Computed values

crystal  space group  system  method  remark  result  measured
In7Si2O8  Fm-3m  (111) surface  DFT-PBEsol  -  surface energy 0.1 J/m2  -
La3 N11 Si6  P4bm  -  fully quasi-harmonic phonons in HSE06 (with r2SCAN's k-mesh correction)  -  mean linear thermal expansion at 300 K in the full quasi-harmonic approximation by HSE06 3.1 10⁻⁶/K  -
Li2CN2 (lithium cyanamide)  R-3  -  DFT (r2SCAN)  -  volume 14 Å³/atom  Li2CN2 (I4/mmm): volume = 11.78 Å³/atom (diffraction)
N1 Na2  Cmm2  -  rev-vdW-DF2  -  formation energy 0.0 eV/atom  -
Be1 Lu2 O4  Pnma  -  DFT (r2SCAN)  -  change of the mean refractive index with pressure 2.32 10⁻³ per GPa; largest stress-optic coefficient 4.67 per TPa; largest acousto-optic figure of merit for longitudinal sound 1.90 10⁻¹⁵ s³/kg; largest Brillouin figure n⁷p²/ρv 46.8 10⁻⁹ m² s/kg  -
Na4Ba3Ge2N6  C2/m  (001) surface  DFT (r2SCAN)  -  ionization energy 1.4 eV  -
AlB2-type calcium diboride  -  -  DFT (r2SCAN)  -  logarithmic mean energy of the phonons that couple in r2SCAN 35.8 meV; London penetration depth without defects in r2SCAN 63 nm; coherence length without defects in r2SCAN 10 nm; spread of the superconducting gap over the Fermi surface in r2SCAN 247 %; product of λ and the phonons' mean square energy in r2SCAN 1980 meV²  -
NaCl-type indium monoselenide  -  -  DFT (r2SCAN)  -  volume 25 Å³/atom  -
Cu5 Te4  Amm2  -  DFT (r2SCAN)  -  shear modulus 19 GPa; Young's modulus 51 GPa  -
Ag2 B1 Ga1 Te4  I-4  -  hybrid DFT (HSE06)  -  calculated least direct gap 1.59 eV  -
Ba1 Ge2 Pt3  P6/mmm  -  DFT (r2SCAN)  -  shear modulus 26 GPa; Young's modulus 72 GPa  -
Be2 C1 N4 Si3  P-4m2  -  hybrid DFT (HSE06)  -  net magnetic moment 0.0 μB/atom  -
Ca2 Na1  P-3m1  -  DFT (r2SCAN)  the magnetic order is undecided  largest atomic moment 0.05 μB; magnetisation 0.01 T; size of the spin polarisation at Fermi level 12 %; lead of parallel spins over the best other order 0.0 meV per magnetic atom  -
boron trioxide-I  -  -  DFT (r2SCAN)  with a line 99% as strong at 723 cm⁻¹  frequency of the strongest Raman line above 50 cm⁻¹ 217 cm⁻¹  -
NaLa3O4  Pm-3m  -  r2SCAN, from the optical spectrum  -  plasma energy of the free electrons 4.77 eV  -
(10-10)-oriented As1 Li1 O4 Sr1 surface  P31c  -  DFT (r2SCAN)  -  surface energy 1.0 J/m2  -